Calculated properties

As measured, unstrained LiHg (Pm-3m) has a volume of 17.76 Å³/atom (diffraction). At the DFT-PBEsol level, CsCl-type LiHg (+0.75% uniaxial strain along [110]) shows a volume of 17.6 Å³ per atom.
At the MACE-MPA-0 (machine-learned potential) level, CdZn6O7 in C2/m shows a volume of 10.7 Å³ per atom.